Formula	Space group	System	Method	Remark	Result	expt.
rhombohedral perovskite LaCuO3	-	+2.4% strain along the [11-20] axis, no transverse cell relaxation	OFR2	-	density of electronic states g(E) within roughly 0.2 eV on either side of the Fermi level 0.279 states/eV per atom	-
YInO3	Pnma	-1.5% biaxial strain in the (001) plane	DFT (PBEsol)	without LO-TO splitting	highest optical phonon frequency at Γ 626 cm-1	unstrained YInO3 (P63cm): highest zone-centre phonon 611 cm⁻¹ (powder, 295 K, Raman)
TaNb2N	C2/m	-	HSE06 hybrid DFT	-	density of electronic states g(E) within roughly 0.2 eV on either side of the Fermi level 0.365 states/eV per atom; Fermi-surface average of v_F 5.185 10⁵ m/s; G_Hill 100.8 GPa; Young's modulus (Voigt–Reuss–Hill average) 266.1 GPa; isotropic Poisson ratio (VRH) 0.319; aggregate compressional wave velocity V_P 5.946 km s⁻¹	-
Ba4TeSe3	R-3m	-	RS-DDH+SOC	-	calculated energy band gap 2.62 eV	-
In2Al3As3Bi2	Imm2	-	PET-OMat-S (machine-learned potential)	without LO-TO splitting	highest optical phonon frequency at Γ 325 cm-1	-
YCuSe2	P2/m	-	M05	-	calculated energy band gap 2.53 eV	-
ZrAuPb	P-6m2	-	DFT (PBEsol)	-	c44 42.14 GPa; highest zone-center phonon frequency of the computed cell 154.8 cm-1; isotropic Poisson ratio (VRH) 0.357; aggregate compressional wave velocity V_P 3.429 km s⁻¹; transverse sound velocity v_t of the polycrystalline aggregate 1.615 km s⁻¹; Θ_D (elastic) 195.2 K	-
MnCuSe2	P-4m2	-	rVV10	-	density of electronic states g(E) within roughly 0.2 eV on either side of the Fermi level 0.422 states/eV per atom; Fermi-surface average of v_F 3.609 10⁵ m/s; spin polarization near E_F 99.01 %; G_Hill 13.88 GPa; Young's modulus (Voigt–Reuss–Hill average) 36.13 GPa; c11 67.57 GPa	-
MgPb3Se3Te	R3m	-	DFT (PBEsol)	-	CBM effective mass 0.36 m0	-
W2Si	I4/mcm	-	r2SCAN meta-GGA	-	density of electronic states g(E) within roughly 0.2 eV on either side of the Fermi level 0.562 states/eV per atom	-
Cs2TaNbO6	R3m	-	r2SCAN meta-GGA	-	E_form -2.64 eV per atom	-
Zr2TaNb5Se12	P1	-	vdW-DF-C09	-	CBM effective mass 1.18 m0	-